Calculated properties

Q: What does PBEsol give for MgHf₂C (R3̄m)?
A: The cell volume per atom is 17.6 Å³/atom.

Q: What does PET-OMat-S (machine-learned potential) give for Co₆Ga₄Sn₃Ge (C2)?
A: The cell volume per atom is 14.9 Å³/atom.

Task: estimate the HSE06 result for Nb₃C₂ (P4/mbm).
Answer: cell volume per atom 11.9 Å³/atom

Q: What does PBEsol give for laurionite-type HPbOI?
A: The cell volume per atom is 21.0 Å³/atom.
As measured, it has a volume of 21.56 Å³/atom (diffraction).

Q: What does r²SCAN give for CsBi₂F₇ (Cmmm)?
A: The cell volume per atom is 19.6 Å³/atom.

Task: estimate the rev-vdW-DF2 result for Tl₂TaNbO₂Br₈ (P1).
Answer: cell volume per atom 27.1 Å³/atom

Task: estimate the PBEsol result for Y₂CSe (R3̄m).
Answer: cell volume per atom 19.5 Å³/atom

Task: estimate the PBEsol result for ordered Zn₀.₂₅Hg₀.₇₅S (P6₃mc).
Answer: cell volume per atom 23.8 Å³/atom

Task: estimate the r²SCAN result for Au₇CdInGa₂ (C2) (remark: doubtful: it relaxed to a cell whose proportions differ from the given one's by over 8%).
Answer: cell volume per atom 19.5 Å³/atom

Q: What does r2SCAN+D3(BJ) give for Ti₂HfSnS₈ (P1̄)?
A: The cell volume per atom is 21.0 Å³/atom.

Task: estimate the HSEsol result for Nb₂In (P2₁/m).
Answer: cell volume per atom 18.4 Å³/atom

Task: estimate the PET-OMAD-S (machine-learned potential) result for HfZr₃NbN₅ (I4mm).
Answer: cell volume per atom 11.4 Å³/atom